Al6N5Sb (space group P3m1, No. 156) / PET-OMat-S (machine-learned potential) (remark: without LO-TO splitting) / highest zone-center phonon 796 cm⁻¹
NbMoRu2 (space group P4/mmm, No. 123), +1.5% biaxial strain in (100), no Poisson relaxation / PET-OMAD-S (machine-learned potential) (remark: without LO-TO splitting) / highest zone-center phonon 197 cm⁻¹
FeCo2Ni (space group P4/mmm, No. 123) / EAM (force field) (remark: without LO-TO splitting) / highest zone-center phonon 310 cm⁻¹
IrSi2 (space group Fm-3m, No. 225), -2.4% strain applied along the [001] axis / optB88-vdW (remark: without LO-TO splitting) / highest zone-center phonon 308 cm⁻¹
MnFePd3Co3 (space group P2/m, No. 10) / MACE-MPA-0 (machine-learned potential) (remark: without LO-TO splitting) / highest zone-center phonon 226 cm⁻¹
HfSnSi2O8 (space group I-4m2), +3% shear strain between [100] and [001] / DFT (PBE) (remark: without LO-TO splitting) / highest zone-center phonon 975 cm⁻¹
AlNbO4 (space group P-4m2) / MACE-MPA-0 (machine-learned potential) (remark: without LO-TO splitting) / highest zone-center phonon 690 cm⁻¹
InAs (space group P63/mmc, No. 194) / GFN1-xTB (tight binding) (remark: doubtful: it relaxed to a cell whose proportions differ from the given one's by over 8%; without LO-TO splitting) / highest zone-center phonon 229 cm⁻¹; vs observed: InAs (F-43m): highest zone-centre phonon 221.8 cm⁻¹ (polycrystal, 295 K, micro-Raman)